* ReSSe (P$\bar{6}$m2): DFT-PBE (remark: doubtful: it includes the strain energy of another functional's geometry) E$_{f}$ -0.15 eV atom⁻¹
* MoSSe$_{3}$W (P3m1): DFT (LDA) E$_{f}$ -0.76 eV atom⁻¹
* B2NP (P3m1): DFT (LDA) E$_{f}$ -0.42 eV atom⁻¹
* Al$_{6}$CuIrMo (I4mm): PET-OMat-S (machine-learned potential) E$_{f}$ -0.17 eV atom⁻¹
* FPW (P$\bar{6}$m2): PBE+D3(BJ) E$_{f}$ -0.36 eV atom⁻¹
* CuInS2 (R3m): DFT-r2SCAN (remark: doubtful: it includes the strain energy of another functional's geometry) E$_{f}$ -0.59 eV atom⁻¹ [measured: CuInS2 (I-42d): formation enthalpy -221.7 kJ/mol]
* As$_{2}$I$_{2}$Na$_{3}$P (Fmm2): DFT-PBEsol E$_{f}$ -0.51 eV atom⁻¹
* AsNa$_{3}$ (P6$_{3}$/mmc): PET-OMat-S (machine-learned potential) E$_{f}$ -0.42 eV atom⁻¹ [measured: formation enthalpy -217.7 kJ/mol]